Simulation summary

formula & symmetry & system & lab value & theory & remark & result \\
\hline
monoclinic ordered BeHf$_{0.25}$Ti$_{0.75}$Si & P2/m, No. 10 & point defect $\mathrm{Va_{Ti}}^{×}$ (site 3 of 3), 24-atom cell & - & GGA-PBEsol & - & density of states N(E) averaged over approximately E$_{F}$ ± 0.4 eV 0.361 states/eV per atom \\
tetragonal Si$_{4}$C$_{3}$Ge & P-4m2, No. 115 & point defect $\mathrm{B_{C}}$ (site 2 of 2), 1 in 12 & - & GGA-PBEsol & doubtful & density of states N(E) averaged over approximately E$_{F}$ ± 0.4 eV 0.143 states/eV per atom \\
tetragonal Ba$_{2}$TaSnO$_{6}$ & P4/mmm, No. 123 & point defect $\mathrm{Sb_{Sn}}$, 1 in 4 & - & GGA-PBE & - & density of states N(E) averaged over approximately E$_{F}$ ± 0.4 eV 0.086 states/eV per atom \\
orthorhombic ZrPtSiGe & Pmm2, No. 25 & - & - & WC & - & density of states N(E) averaged over approximately E$_{F}$ ± 0.4 eV 0.494 states/eV per atom \\
trigonal TiReGe & P31m, No. 157 & point defect $\mathrm{Va_{Ge}}^{×}$ (6-fold site), 27-atom cell & - & GGA-PBEsol & - & density of states N(E) averaged over approximately E$_{F}$ ± 0.4 eV 0.591 states/eV per atom \\
hexagonal TaWTe$_{4}$ & P-6m2, No. 187 & - & - & revPBE & doubtful: the average over energy may be far from the value at the Fermi level itself, and can even change the other way & density of states N(E) averaged over approximately E$_{F}$ ± 0.4 eV 0.436 states/eV per atom \\
trigonal PtCu$_{3}$Al$_{6}$ & P3m1, No. 156 & - & - & rev-vdW-DF2 & - & density of states N(E) averaged over approximately E$_{F}$ ± 0.4 eV 0.251 states/eV per atom \\
rhombohedral CaRuN$_{2}$ & R3m, No. 160 & point defect $\mathrm{Va_{Ca}}^{×}$, 28-atom cell & - & r²SCAN & - & density of states N(E) averaged over approximately E$_{F}$ ± 0.4 eV 0.523 states/eV per atom \\
hexagonal NbFe$_{6}$Ge$_{6}$ & P6/mmm, No. 191 & - & ordered moment 2.05 μB (for Fe, 2 K, powder neutron diffraction) & GGA-PBE & - & density of states N(E) averaged over approximately E$_{F}$ ± 0.4 eV 0.859 states/eV per atom; spin polarization near the Fermi level -22.65 %; largest single-site spin moment (m$_{max}$) 1.993 μB \\
trigonal NaTi$_{2}$O$_{3}$ & P-3m1, No. 164 & - & - & GGA-PBE & - & density of states N(E) averaged over approximately E$_{F}$ ± 0.4 eV 0.347 states/eV per atom \\
Ba4Mg2In2Si3Ge & Fmm2 & neutral Mg interstitial, 24-atom cell & - & GGA-PBEsol & - & density of states N(E) averaged over approximately E$_{F}$ ± 0.4 eV 0.368 states/eV per atom \\
cubic ReTe$_{2}$ (rhenium ditelluride) & Pa-3, No. 205 & - & - & r²SCAN+rVV10 & doubtful & density of states N(E) averaged over approximately E$_{F}$ ± 0.4 eV 0.962 states/eV per atom \\
B2 MgSc & - & point defect $\mathrm{Li_{Mg}}$, 1 in 16 & - & GGA-PBEsol & - & density of states N(E) averaged over approximately E$_{F}$ ± 0.4 eV 1.137 states/eV per atom \\
Fe2As & P4/nmm & Zn substituting for Fe (12-fold site), 1 in 16 & - & GGA-PBEsol & - & density of states N(E) averaged over approximately E$_{F}$ ± 0.4 eV 1.021 states/eV per atom; spin polarization near the Fermi level -46.60 %; net magnetic moment of the simulation cell (spin only) 22.19 μB; largest single-site spin moment (m$_{max}$) 1.973 μB \\
trigonal W$_{2}$C (tungsten hemicarbide) & P-31m, No. 162 & point defect $\mathrm{Ti_{W}}$, 16.7% Ti & - & SCAN & - & density of states N(E) averaged over approximately E$_{F}$ ± 0.4 eV 0.417 states/eV per atom \\
orthorhombic MgScB$_{4}$ & Pmmm, No. 47 & point defect $\mathrm{In_{Mg}}$, 1 in 4 & - & GGA-PBEsol & - & density of states N(E) averaged over approximately E$_{F}$ ± 0.4 eV 0.211 states/eV per atom \\
CoNi3Si4 & Pm & Ge substituting for Si (site 3 of 4), 1 in 16 & - & GGA-PBEsol & - & density of states N(E) averaged over approximately E$_{F}$ ± 0.4 eV 0.290 states/eV per atom \\
tetragonal Ge$_{2}$SiC & P-4m2, No. 115 & point defect $\mathrm{Si_{C}}^{×}$, 32-atom cell & - & GGA-PBEsol & - & density of states N(E) averaged over approximately E$_{F}$ ± 0.4 eV 0.081 states/eV per atom \\
Ti$_{2}$CGe MAX phase & P6$_{3}$/mmc, No. 194 & - & - & r²SCAN & doubtful: the average over energy may be far from the value at the Fermi level itself, and can even change the other way & density of states N(E) averaged over approximately E$_{F}$ ± 0.4 eV 0.394 states/eV per atom \\
L11 CoPt & R-3m, No. 166 & point defect $\mathrm{Zn_{Co}}$, 25% Zn & - & WC & - & density of states N(E) averaged over approximately E$_{F}$ ± 0.4 eV 1.126 states/eV per atom; spin polarization near the Fermi level -55.09 %; net magnetic moment of the simulation cell (spin only) 5.724 μB; largest single-site spin moment (m$_{max}$) 1.764 μB \\
orthorhombic ZrGeSi & F222, No. 22 & - & - & GGA-PBEsol & - & density of states N(E) averaged over approximately E$_{F}$ ± 0.4 eV 0.339 states/eV per atom \\
orthorhombic ordered W$_{0.75}$Mo$_{0.25}$Si$_{2}$ & Cmmm, No. 65 & - & - & PW91 & - & density of states N(E) averaged over approximately E$_{F}$ ± 0.4 eV 0.132 states/eV per atom \\
cubic NaCd$_{3}$ & Fm-3m, No. 225 & point defect $\mathrm{Va_{Cd}}^{×}$ (next to 8 Cd), 32-atom cell & - & GGA-PBE & - & density of states N(E) averaged over approximately E$_{F}$ ± 0.4 eV 0.337 states/eV per atom \\
monoclinic ordered YAlGe$_{0.5}$Si$_{0.5}$ & C2/m, No. 12 & point defect $\mathrm{As_{Ge}}$, 25% As & - & r²SCAN & - & density of states N(E) averaged over approximately E$_{F}$ ± 0.4 eV 0.270 states/eV per atom \\
orthorhombic ordered Ta$_{0.5}$Nb$_{0.5}$O$_{2}$ & Pmmm, No. 47 & - & - & GGA-PBEsol & - & density of states N(E) averaged over approximately E$_{F}$ ± 0.4 eV 0.434 states/eV per atom \\
omega-phase zirconium & - & - & - & DFT-LDA & - & density of states N(E) averaged over approximately E$_{F}$ ± 0.4 eV 1.029 states/eV per atom \\
hexagonal Ti$_{3}$V$_{2}$Si$_{3}$ & P6$_{3}$/mcm, No. 193 & point defect $\mathrm{Ti_{V}}^{×}$, 32-atom cell & - & DFT-LDA & - & density of states N(E) averaged over approximately E$_{F}$ ± 0.4 eV 0.658 states/eV per atom \\
trigonal Ag$_{3}$LiCd$_{2}$ & P-3m1, No. 164 & - & - & MS2 & - & density of states N(E) averaged over approximately E$_{F}$ ± 0.4 eV 0.280 states/eV per atom \\
trigonal In$_{3}$NAs$_{2}$ & P3m1, No. 156 & - & - & GGA-PBEsol & - & density of states N(E) averaged over approximately E$_{F}$ ± 0.4 eV 0.140 states/eV per atom \\
hexagonal TaMo$_{3}$N$_{4}$ & P-6m2, No. 187 & point defect $\mathrm{Bi_{Ta}}$, 1 in 4 & - & GGA-PBEsol & - & density of states N(E) averaged over approximately E$_{F}$ ± 0.4 eV 0.385 states/eV per atom \\
monoclinic La$_{4}$Te$_{3}$SO$_{4}$ & Cm, No. 8 & - & - & GGA-PBE & - & density of states N(E) averaged over approximately E$_{F}$ ± 0.4 eV 0.091 states/eV per atom; ΔH$_{mix}$ relative to LaSO (Cmce) and LaTeO (Cmce) 8.383 meV/atom \\
tetragonal TiNbCN & I-4m2, No. 119 & - & - & rev-vdW-DF2 & - & density of states N(E) averaged over approximately E$_{F}$ ± 0.4 eV 0.347 states/eV per atom \\